Simulation summary

formula  space group  system  functional  remark  result  measured
α-nickel molybdate  C2/m  (100) biaxial strain, ε = +0.8%  SevenNet-l3i5 (machine-learned potential)  -  energy relative to the unstrained cell 0.806 meV/atom; mean in-plane stress, positive in tension 1.254 GPa  -
Al₄SnSiTe₂  I-4  fixed Al₄SnSiSe₂ cell  DFT (r2SCAN)  -  hole mass (harmonic mean over directions) 0.261 m_e  -
ZrTi3B2  P1  P1 order with 46% unlike pairs  hybrid DFT (HSE06)  -  theoretical band gap 0.00 eV  -
Y₃Ni₂MnAl₃  P-62m  -  PBEsol+SOC  -  magnetic moment 0.33 μB/atom  -
Zr4MoN4  I4/m  -  DFT (PBEsol)  -  density of states within about 0.2 eV of the Fermi level 0.239 states/eV per atom  -
Fr4ZnP2  R-3m  -  DFT (r2SCAN)  -  electron effective mass 0.24 m_e  -
Na₂ZnSnSe₄  I-42m  -  GW (G0W0@r2SCAN)  -  theoretical band gap 2.81 eV  -
Sr4AgAu2Bi  R-3m  -  DFT (PBEsol)  -  formation energy -0.63 eV/atom  -
plutonium(III) oxysulfide (Pu₂O₂S)  P-3m1  +0.8% [0001] uniaxial strain  WC  doubtful  theoretical band gap 0.00 eV  -
CaMgSn₂Al  I-4m2  -  MACE-MPA-0 (machine-learned potential)  without LO-TO splitting  highest zone-center phonon 216 cm-1  -
K₃TaSe₄  I-42m  -  PET-OMAD-S (machine-learned potential)  without LO-TO splitting  highest zone-center phonon 275 cm-1  -
IrGe₄  P3₁21  -  HISS  -  volume 17.1 Å³/atom  -
Sr₂BiI  P4/mmm  -  WC  -  volume 37.5 Å³/atom  -
Sr₂YScAu₄Zn₄  C2/m  -  DFT (PBEsol)  -  theoretical band gap 0.00 eV  -
BeSe  P63/mmc  -  DFT (PBEsol)  -  theoretical smallest direct gap 2.405 eV  BeSe (zincblende, F-43m): smallest direct gap = 5.5 eV (direct gap at zone centre)
C40 CrSi2  P6222  +1% uniaxial strain along [0001]  SevenNet-l3i5 (machine-learned potential)  without LO-TO splitting  highest zone-center phonon 386 cm-1  unstrained CrSi2 (P6422): highest zone-centre phonon = 456 cm⁻¹ (single crystal, 295 K, circularly polarised Raman)
Mn₃Pt₁₂Cu  P4/mmm  -  DFT (r2SCAN)  -  elastic constant C13 191.1 GPa; elastic constant C33 314.5 GPa; elastic constant C44 114.5 GPa; largest spin moment on one atom 4.125 μB; Poisson's ratio (Hill average) 0.330; longitudinal speed of sound in a polycrystal 4.411 km/s  -
K₂Cd  P6/mmm  -  hybrid DFT (HSE06)  -  density of states within about 0.2 eV of the Fermi level 0.707 states/eV per atom; mean Fermi velocity 6.001 10⁵ m/s; shear modulus (Hill average) 1.33 GPa; Young's modulus (Hill average) 3.74 GPa; elastic constant C11 9.10 GPa; elastic constant C12 8.17 GPa  -
Cr₂Au₅Si  Pbam  -  hybrid DFT (HSE06)  not the ground state  magnetic moment 1.01 μB/atom  -
La₂Cu₂O₅  Pbam  biaxially strained by +2.4% in the (001) plane, cell otherwise fixed  DFT (PBEsol)  -  density of states within about 0.4 eV of the Fermi level 0.253 states/eV per atom; energy relative to the unstrained cell 12.19 meV/atom; mean in-plane stress, positive in tension 6.213 GPa  -
CrPt₄  P-1  biaxially strained by -3.6% in the (100) plane, cell otherwise fixed  MACE-MPA-0 (machine-learned potential)  -  energy relative to the unstrained cell 71.67 meV/atom; mean in-plane stress, positive in tension -23.48 GPa  -
Sn₂Pt₃S₄Se₆  P3m1  -  rev-vdW-DF2  -  formation energy -0.42 eV/atom  -
Pt₃SSe₃Te₂  Cm  -  HISS  -  density of states within about 0.2 eV of the Fermi level 0.157 states/eV per atom  -
Mg₂Pd₅Ag₃Au₂  Cm  at 7.5 GPa  WC  -  volume 15.1 Å³/atom  -
SnCl₂F  I4/mmm  at 2 GPa  PET-OMat-S+D3(BJ) (machine-learned potential)  -  volume 28.4 Å³/atom  -
HfScIr₂  Fm-3m  -  r2SCAN+rVV10  -  volume 16.9 Å³/atom  -
monoclinic benzene (C₆H₆)  -  -  DSH  -  theoretical band gap 7.17 eV  -
KNaTa₂O₆  Amm2  at 10 GPa  HSE06@PBE  -  theoretical band gap 4.12 eV  -
Co₅Pd₄  I4/mmm  -  PET-OMat-S (machine-learned potential)  -  shear modulus (Hill average) 75.60 GPa; Young's modulus (Hill average) 194.9 GPa; elastic constant C11 277.7 GPa; elastic constant C12 70.81 GPa; elastic constant C13 117.4 GPa; elastic constant C33 218.8 GPa  -
Hf₃VTe₈  R-3m  -  rev-vdW-DF2+SOC  doubtful  density of states within about 0.4 eV of the Fermi level 0.593 states/eV per atom; largest spin moment on one atom 0.000 μB  -
MnFeS₂  P-4m2  -  HSEsol  doubtful  magnetic moment 0.25 μB/atom  -
In₂GeS₅  P1  -  hybrid DFT (HSE06)  -  formation energy -0.47 eV/atom  -